crystal	space group	system	theory	remark	result	experiment
hexagonal CdTe	-	-	r2SCAN+rVV10	-	calculated smallest direct gap 1.229 eV	CdTe (wurtzite, P63mc): band gap = 1.53 eV (nanostructure, micro-photoluminescence)
W<sub>3</sub>Ge<sub>2</sub>Si<sub>4</sub>	C222, No. 21	-	OFR2	doubtful: it includes the strain energy of another functional's geometry	formation energy -0.07 eV/atom	-
Mg2AgAlTe4	I-42m	-	r²SCAN	-	volume 32.3 Å³/atom	-
Ta<sub>3</sub>Pt<sub>2</sub>	Fmmm, No. 69	-	PET-OMat-S (machine-learned potential)	-	highest zone-centre vibration of the computed cell 175.5 cm⁻¹	-
BaMg<sub>2</sub>Bi<sub>2</sub>	I4/mmm, No. 139	-	PET-MAD-S 1.6 (machine-learned potential)	-	elastic constant C44 10.07 GPa; Poisson's ratio (Hill average) 0.282; longitudinal speed of sound in a polycrystal 2.921 km/s; transverse speed of sound in a polycrystal 1.610 km/s; elastic Debye temperature 167.2 K	-
VTiCN	R-3m, No. 166	-	GGA-PBEsol	-	elastic constant C33 568.8 GPa; elastic constant C44 205.6 GPa; Poisson's ratio (Hill average) 0.226; longitudinal speed of sound in a polycrystal 10.09 km/s; transverse speed of sound in a polycrystal 6.003 km/s; elastic Debye temperature 948.7 K	-
VW<sub>3</sub>	P4/mmm, No. 123	-	HSE	-	calculated band gap 0.00 eV	-
L12 NbIr<sub>3</sub>	-	+2.25% (001) biaxial strain, out-of-plane dimension fixed	r²SCAN	-	calculated band gap 0.00 eV	-